- YZn2Al (Amm2): HSE06 (remark: doubtful: it includes the strain energy of another functional's geometry) formation energy from the elements -0.4 eV per atom
- cadmium orthogermanate (I-42m): PBEsol volume 16 A^3/atom; vs experimental value: Cd2GeO4 (Pnma): volume 13.54 Å³/atom (diffraction)
- MgCa2S3 (Immm): r2SCAN+SOC (remark: doubtful: it includes the strain energy of another functional's geometry) formation energy from the elements -2.2 eV per atom
- tungsten dinitride (Fd-3m): LDA calculated electronic band gap 0.7 eV